{"formula": "2H-CuAlO2", "sg": "P63/mmc", "xc": "GW (G0W0 from PBE)", "computed direct gap Eg,dir [eV]": 3.472}
{"formula": "Ga4P3As", "sg": "Cm", "xc": "PBEsol", "enthalpy of formation [eV/atom]": -0.38}
{"formula": "fcc La", "sg": "Fm-3m", "xc": "MACE-MPA-0 (machine-learned potential)", "incompressibility [GPa]": 23, "experiment": "bulk modulus 24.8 GPa (fcc)"}
{"formula": "boron nitride (BN)", "sg": "P-6m2, #187", "xc": "GFN1-xTB (tight binding)", "modulus of rigidity (Hill average) [GPa]": 78.57, "Hill-averaged Young's modulus [GPa]": 195.0, "energy difference ΔE with respect to the R3m phase [meV atom⁻¹]": 0.02, "ν (Hill average)": 0.241, "experiment": "BN (cubic (c-BN), F-43m): shear modulus 405 GPa; BN (cubic, F-43m): Poisson's ratio 0.15; BN (phase not stated): Young's modulus 85.5 GPa (ceramic, 298 K, parallel to grain)"}
{"formula": "WTiO4", "sg": "Cmmm", "case": "+1% biaxial strain in the (010) plane", "xc": "r2SCAN", "total DOS at the Fermi energy [states/eV per atom]": 0.636}
{"formula": "cubic Ba2BiTaO6", "sg": "Fm-3m", "case": "+1.6% biaxial strain in the (001) plane", "xc": "PBE", "ΔE vs. the undeformed cell [meV atom⁻¹]": 6.442, "average in-plane normal stress (+ tensile, − compressive) [GPa]": 4.090}
{"formula": "Hg2ClI", "sg": "I4mm", "xc": "rev-vdW-DF2", "incompressibility [GPa]": 20}
{"formula": "copper(II) oxide (CuO)", "sg": "P42/mnm, #136", "xc": "PBEsol", "volume [Å³/atom]": 11.7, "experiment": "CuO (C2/c): volume 10.11 Å³/atom (diffraction)"}
{"formula": "WMo3N4", "sg": "P63mc", "case": "-2% biaxial strain in the (0001) plane", "xc": "LDA", "DOS within ~0.4 eV of EF [states/eV per atom]": 0.406}
{"formula": "WMoS4", "sg": "Pm, #6", "xc": "LDA", "volume [Å³/atom]": 17.2}
{"formula": "Sc2BiFeO6", "sg": "R3, #146", "case": "+4.5% (11-20) biaxial strain", "xc": "PBEsol", "computed VBM–CBM gap [eV]": 0.74}
{"formula": "Pb3Cd2Se5", "sg": "C2/m, #12", "case": "-1% (001) biaxial strain", "xc": "r2SCAN", "volume [Å³/atom]": 26.6}
{"formula": "HfSn2S6", "case": "2D slab", "xc": "PBE", "enthalpy of formation [eV/atom]": -0.76}
{"formula": "Zr2Si3CGe4", "sg": "R3m, #160", "xc": "PBEsol", "volumetric mass density [g/cm³]": 5.401, "mean nearest-neighbour distance [Å]": 2.328, "cell length a [Å]": 3.143, "c [Å]": 61.37, "average of the 4 shortest interatomic distances from the Zr site [Å]": 2.793}
{"formula": "AgInBi", "sg": "Imm2, #44", "case": "-2% uniaxial deformation along [010]", "xc": "PBE+D3(BJ)", "computed VBM–CBM gap [eV]": 0.00}
{"formula": "Y6InAlN8", "sg": "C2/m, #12", "case": "+1.5% [100] uniaxial strain, lateral dimensions fixed", "xc": "PET-OMAD-S (machine-learned potential)", "lowest zone-center optical phonon frequency (negative if imaginary) [cm^-1]": -86.61}
{"formula": "Na4LiF5", "sg": "R-3m", "case": "+1% uniaxial strain along [0001]", "xc": "PBEsol", "cell length a [Å]": 3.188, "c [Å]": 39.80, "volumetric mass density [g/cm³]": 2.757, "mean nearest-neighbour distance [Å]": 2.256, "minimum first-shell distance around Na [Å]": 2.300, "d_max from Na to its first coordination shell [Å]": 2.301}
{"formula": "Ag6STeBr2", "sg": "C2, #5", "xc": "PBE", "remark": "doubtful", "harmonic mean of the directional hole effective masses [m_e]": 0.261}
{"formula": "L10 NiAu", "case": "(001)-layered antiferromagnetic order", "xc": "PBEsol", "net magnetic moment μ [Bohr magnetons per atom]": 0.11}
{"formula": "WMoReS6", "case": "2D slab, +2.4% in-plane uniaxial strain perpendicular to the shortest lattice vector, other dimensions fixed", "xc": "r2SCAN", "mean nearest-neighbour distance [Å]": 2.395, "height difference Δz between the highest and lowest atoms [Å]": 3.104, "minimum first-shell distance around W [Å]": 2.415, "d_max from W to its first coordination shell [Å]": 2.416}
{"formula": "wurtzite CdTe", "sg": "P63mc", "xc": "SevenNet-l3i5 (machine-learned potential)", "volume [Å³/atom]": 36.4, "experiment": "CdTe (F-43m): volume 34.01 Å³/atom (diffraction)"}
{"formula": "ZrW", "sg": "Cmmm, #65", "xc": "PBE", "transverse sound velocity vt of the polycrystalline aggregate [km/s]": 1.973, "θD from the mean sound velocity [K]": 249.9}
{"formula": "ScInN2", "sg": "P4/mmm, #123", "xc": "PBE", "remark": "without LO-TO splitting", "top zone-centre optical mode [cm^-1]": 517}
{"formula": "GaIn2BN4", "sg": "Cm, #8", "xc": "LDA", "remark": "doubtful: it includes the strain energy of another functional's geometry", "enthalpy of formation [eV/atom]": -0.41}